Calculated properties

compound, symmetry, system, functional, theoretical bandgap energy [eV], measured
RuMo3N4, P-6m2, on the lattice of TaMo3N4, r²SCAN+SOC, 0.00, -
Li2AuIn, "F-43m, no. 216", -, WC, 0.00, -
MgLu, "R-3m, no. 166", -, LAK, 0.00, -
VCoSi, "F-43m, no. 216", -, LDA, 0.49, -
BaAlSi, "P-6m2, no. 187", -, r2SCAN, 0.00, -
KAgCl2, P4/mmm, -, r2SCAN, 1.94, -
CdZn2S3, I-4m2, -, PBE0@PBE, 3.48, -
Ga2AlPSb2, "I-4m2, no. 119", at the lattice parameters of Ga2AlPAs2, rSCAN, 0.63, -
cubic dilithium sulfide, -, under 6 GPa pressure, MS2, 3.79, -
calcium thioaluminate (CaAl2S4), "I-4, no. 82", -, PW91, 3.96, "CaAl2S4 (Fddd): band gap 4.63 eV (single crystal, 300 K, optical energy gap)"
GaBP2, "R3m, no. 160", -, LDA, 0.29, -
NaBiSe2, "R-3m, no. 166", -, PW91, 1.12, -
2H-elemental silicon, -, under 4 GPa pressure, rSCAN, 0.46, "Si (4-layer polytype, P63/mmc) at ambient pressure: band gap 1.2 eV (optical transmission)"
YZnSn, P63mc, on the lattice of YAuSn, LDA, 0.00, -
zinc-blende gallium monophosphide, -, -2.25% biaxial (001) strain at constant perpendicular cell length, GW (G0W0 from PBE), 1.89, unstrained GaP (F-43m): band gap 2.24 eV (300 K)
hcp Ag, P63/mmc, at 1.5 GPa, PBEsol, 0.00, "Ag (phase not stated) at ambient pressure: band gap 0 eV (a metal, no gap)"
zinc-blende InP, F-43m, -1% biaxial strain in the (111) plane, r2SCAN, 1.07, unstrained InP (F-43m): band gap 1.29 eV (298 K)
beta-potassium bismuth disulfide, -, -, HSE06@PBE, 2.14, "band gap 1.55 eV (powder, diffuse reflectance)"
TiNiGe half-Heusler, -, -, GW (G0W0 from PBE), 0.97, -
3C-SiC, F-43m, -, GW (G0W0 from PBE), 2.22, band gap 2.3 eV
defect chalcopyrite HgAl2Se4, "I-4, no. 82", -, PBEsol+D3, 1.65, -
Sc2InN3, "I4/mmm, no. 139", -, PBE0, 2.29, -
AlGaF6, R-3, -, PBEsol+D3(BJ), 5.91, -
germanium triphosphide (GeP3), "R-3m, no. 166", -, r2SCAN, 0.00, -
B2 LaMg, Pm-3m, -, rSCAN, 0.00, "band gap 0 eV (a metal, no gap)"
zinc-blende ZnSe, "F-43m, no. 216", -, GW (G0W0 from PBE), 2.39, band gap 2.7 eV (p-type)
CuAl2-type AgIn2, -, under 1 GPa pressure, PBEsol, 0.00, "AgIn2 (C16, I4/mcm) at ambient pressure: band gap 0 eV (a metal, no gap)"
WMoCV, "P3m1, no. 156", -, PBEsol, 0.00, -
orthorhombic silicon(IV) sulfide, -, ε_biax = -2.4% in the (100) plane, HSE06@PBE, 3.65, -
NaSn, P4/mmm, on the lattice of NaBi, PBEsol, 0.00, -
HfZrCAs, "P3m1, no. 156", -, WC, 0.00, -
Cu2Al3, "P-3m1, no. 164", -, PBEsol, 0.00, -